DFT results

Crystal & Space group & Functional & Result & observed \\
\hline
Sn$_{16}$Ti$_{7}$TeO$_{48}$ & Cmmm, no. 65 & HSE06 & average volume per atom 12 Å^3/atom & - \\
U3Si & I4/mcm & r2SCAN & total magnetic moment per atom 0.4 μ_B/atom & - \\
Ru$_{6}$Bi$_{4}$O$_{19}$ & P1, no. 1 & r2SCAN & calculated density 8.00 g/cm3; decomposition energy ΔE$_{d}$ (compound minus competing phases) 77 meV atom⁻¹; cohesive energy (E$_{coh}$) 4.62 eV per atom & - \\
Sr$_{3}$BSbN$_{2}$ (1 2 1) surface & Pnma, no. 62 & r²SCAN+rVV10 & VBM depth below vacuum 2.8 eV & - \\
marcasite-type ruthenium diarsenide & Pnnm, no. 58 & r2SCAN & average volume per atom 17 Å^3/atom & volume 16.61 Å³/atom (diffraction) \\
beta-Nb2N & P-31m & r2SCAN & elongation of the Wulff shape 1.08; flatness of the Wulff construction 1; Wulff area ratio A$_{hkl}$/A$_{total}$ for the dominant form 47 %; weighted surface energy γ̄ (Wulff shape) 2.59 J/m^2; formation energy of a 5 nm nanoparticle -0.777 eV per atom; ECS sphericity 0.95 & - \\
Hg$_{10}$GeTcSe$_{4}$S$_{8}$ & P1, no. 1 & r²SCAN+rVV10 & formation energy -0.1 eV per atom & - \\
K2Li2BaNiAs2S2 & Pmma & r²SCANh & total magnetic moment per atom 0.0 μ_B/atom & - \\
Nb$_{3}$N (0 1 1) surface & Pnma, no. 62 & r2SCAN & γ$_{surf}$ 2.7 J/m^2 & - \\
MoNbO$_{4}$ (1 1 $\bar{1}$) surface & P2/c, no. 13 & r2SCAN & VBM depth below vacuum 4.7 eV & - \\
Zr13Nb3N16 & P-6m2 & r2SCAN & decomposition energy ΔE$_{d}$ (compound minus competing phases) 49 meV atom⁻¹; density of states at the Fermi level 0.21 per eV per atom & - \\
InPt$_{2}$Se$_{3}$ & P$\bar{3}$m1, no. 164 & r2SCAN & computed bandgap 0.0 eV & - \\